Simulation summary

At the r2SCAN level, La2PdZnSb2O2 (space group P-4m2) shows a DOS within ~0.2 eV of EF of 0.258 states/eV per atom.
According to HSE06, KAlSiO4 (space group I-4) (biaxial ε∥ = -1%, (001) plane) has a calculated energy gap of 6.46 eV.
At the HSE06+D3 level, Ti3PtS8 (space group R-3m) ((0001) in-plane biaxial strain of +4.5%, no out-of-plane cell relaxation) shows a calculated lowest direct bandgap of 1.257 eV, a strain energy of 33.92 meV/atom and a mean biaxial stress (tension positive) of 5.930 GPa.
At the PET-OMat-S+D3(BJ) (machine-learned potential) level, C6H14N4O4S2 (space group P-1) (P = 0.5 GPa) shows an atomic volume of 9.6 A^3/atom. When C6H14N4O4S2 (P-1) at ambient pressure is measured, the volume is 10.85 Å³/atom (300 K, diffraction).
At the MACE-MPA-0 (machine-learned potential) level, bcc Fe (space group Im-3m) (+3% biaxial strain in the (110) plane) shows a strain energy of 24.10 meV/atom and a mean biaxial stress (tension positive) of 10.21 GPa.
At the PBEsol level, CuInSb (space group I4mm) (remark: doubtful) shows an average band velocity magnitude at EF of 9.338 10⁵ m/s.
At the HSE06 level, In4NAs3 (space group Pmm2) (biaxial ε∥ = +0.75%, (001) plane) shows a calculated energy gap of 0.00 eV.
At the optPBE-vdW level, CrBrI2 (space group Ama2) (remark: not the ground state) shows a total magnetic moment per atom of 0.75 μ_B/atom.